## aluminium trichloride (AlCl3) [R-3, rhombohedral], lattice fixed to that of FeCl3
r2SCAN+rVV10 results
orientationally averaged effective hole mass (harmonic average): 1.291 m_e

## LaBiFe2O6 [R3, rhombohedral], under biaxial strain of -1% in the (0001) plane
DFT (PBE) results
ε⊥ (normal to the (0001) plane): 0.883 %

## LuAl3O6 [R3, rhombohedral]
MACE-MPA-0 (machine-learned potential) results
arithmetic mean of the Voigt and Reuss shear moduli: 101.2 GPa
Hill Young's modulus EH: 258.2 GPa
elastic modulus C11: 368.8 GPa
elastic modulus C12: 161.2 GPa
elastic modulus C13: 97.54 GPa
elastic modulus C33: 303.0 GPa

## diindium trioxide (In2O3) [R-3, rhombohedral]
SevenNet-l3i5+D3(BJ) (machine-learned potential) results
mean atomic volume: 13.8 Å^3/atom
experiment: In2O3 (R-3c): volume 12.61 Å³/atom (diffraction)

## Pd2Mg3 [P-3m1, trigonal]
PET-MAD-S 1.6 (machine-learned potential) results
remark: without LO-TO splitting
highest-frequency Γ mode without LO–TO splitting: 283 cm-1

## cryolite-type sodium hexafluoroscandate, under biaxial strain of -1% in the (001) plane
DFT (PBEsol) results
mean atomic volume: 13.0 Å^3/atom
experiment: unstrained Na3ScF6 (P21/c): volume 13.20 Å³/atom (diffraction)

## SnSiSe4 [F-43m]
DFT (PBE) results
DOS near EF (about ±0.2 eV): 1.855 states/eV per atom

## SnSi2 [I-4m2, tetragonal], under biaxial strain of -0.8% in the (110) plane
r2SCAN meta-GGA results
mean atomic volume: 24.4 Å^3/atom

## Sb2SeTe2, sheet, +2.4% biaxial strain in its plane
DFT (PBE) results
E_vac − E_CBM: 4.74 eV

## HfSnSe4 [P2/m, monoclinic], P = 4 GPa
PBE+D3(BJ) results
DOS near EF (about ±0.2 eV): 0.200 states/eV per atom

## WNb2 [P-3m1, trigonal]
DFT (PBE) results
remark: without LO-TO splitting
highest-frequency Γ mode without LO–TO splitting: 215 cm-1

## CdSnZnO3 [P4mm]
r2SCAN meta-GGA results
calculated band gap Eg: 0.17 eV

## CoAuAl3 [P3m1, trigonal], +2% [0001] uniaxial strain
MACE-MPA-0 (machine-learned potential) results
E_strained − E_unstrained: 3.754 meV atom⁻¹
uniaxial stress σ (positive in tension): 3.791 GPa

## PtBiSb [R3, rhombohedral], under biaxial strain of -1% in the (0001) plane
DFT (PBE) results
calculated band gap Eg: 0.00 eV

## GaGe2SbS5, sheet
DFT (PBE) results
formation energy: -0.29 eV/atom

## In2GaAlSe6, isolated sheet, under an in-plane biaxial strain of +6%
revPBE+D3(BJ) results
calculated lowest direct band-gap energy E_dir: 1.172 eV

## Hf2TiSe4Te2 [P3m1, trigonal], under biaxial strain of +1.6% in the (0001) plane
r2SCAN+D3(BJ) results
E_strained − E_unstrained: 4.961 meV atom⁻¹
mean in-plane stress σ∥ (positive = tensile): 1.895 GPa

## SiGe7 [Amm2]
Tersoff (force field) results
remark: without LO-TO splitting
highest-frequency Γ mode without LO–TO splitting: 419 cm-1

## AuCu2 [P-3m1], -2% uniaxial strain along [0001]
DFT-LDA results
DOS near EF (about ±0.2 eV): 0.284 states/eV per atom
mean Fermi speed: 10.63 10⁵ m/s
uniaxial stress σ (positive in tension): -4.075 GPa

## face-centered tetragonal indium metal
DFT (PBEsol) results
mean atomic volume: 25.8 Å^3/atom
experiment: volume 26.14 Å³/atom (diffraction)

## Tl2Te5 [I4/m, tetragonal]
DFT (PBEsol) results
mean atomic volume: 33.6 Å^3/atom

## MoRu [P-6m2, hexagonal]
vdW-DF-cx results
mean atomic volume: 14.3 Å^3/atom

## Al2AsSb [P3m1, trigonal], under biaxial strain of -1% in the (0001) plane
DFT (PBEsol) results
remark: without LO-TO splitting
highest-frequency Γ mode without LO–TO splitting: 372 cm-1

## Hg2SSe [Pmn21, orthorhombic]
DFT (PBEsol) results
volumetric mass density: 7.811 g/cm³
mean distance to the closest neighbouring atom: 2.572 Å